1. Br6 Cs1 Ge1 Sc1 (#149), pressure: 4 GPa: MS2 theoretical minimum direct energy gap 2.601 eV
2. MgZnTe2 (R3m): DD-r2SCANH theoretical minimum direct energy gap 2.626 eV
3. ordered Ga$_{0.75}$Al$_{0.25}$N (#121), ε$_{biax}$ = +2.4% in the (001) plane: DFT-HSE06 theoretical minimum direct energy gap 3.358 eV; vs experiment: Ga0.75Al0.25N (alloy, P63mc): band gap 3.95 eV (film, 106 nm, 300 K, spectroscopic ellipsometry)
4. ordered In$_{0.5}$Ga$_{0.5}$P$_{0.5}$As$_{0.5}$ (#156), ε$_{biax}$ = -1.6% in the (10-10) plane: r2SCANh theoretical minimum direct energy gap 0.943 eV
5. ordered Mg$_{0.5}$Cd$_{0.5}$Se (#115), ε$_{biax}$ = +1.5% in the (100) plane: HISS theoretical minimum direct energy gap 2.590 eV
6. rhombohedral BaTiO$_{3}$, ε$_{biax}$ = +2.4% in the (0001) plane: LMBJ theoretical minimum direct energy gap 3.879 eV; vs experiment: unstrained BaTiO3 (P4mm): smallest direct gap 3.05 eV (298 K, optical absorption)
7. B3 N2 P1 (#44), under biaxial strain of +3.6% in the (100) plane, other dimensions fixed: DFT-PBEsol theoretical minimum direct energy gap 0.298 eV
8. wurtzite ZnS (P63mc), -4.5% uniaxial strain along [1-100], other dimensions held: DFT (LDA) theoretical minimum direct energy gap 1.975 eV; vs experiment: unstrained ZnS (2H, P63mc): band gap 3.91 eV (2 K, gap at Gamma)
9. potassium lithium thorium oxide K$_{2}$Li$_{2}$ThO$_{4}$ (#12), ε$_{biax}$ = -1.5% in the (001) plane: M08-SO theoretical minimum direct energy gap 6.891 eV
10. Cl2 I4 Rb2 Ti1 (#12): DFT-HSE06 theoretical minimum direct energy gap 2.087 eV, directionally averaged hole effective mass (harmonic mean) 1.305 mₑ
11. CsYSe2 (P-3m1): DFT-PBEsol theoretical minimum direct energy gap 1.964 eV
12. sodium bismuth hafnium oxide NaBiHf$_{2}$O$_{6}$ (#44), +1% uniaxial strain parallel to [001]: DFT-r2SCAN theoretical minimum direct energy gap 3.883 eV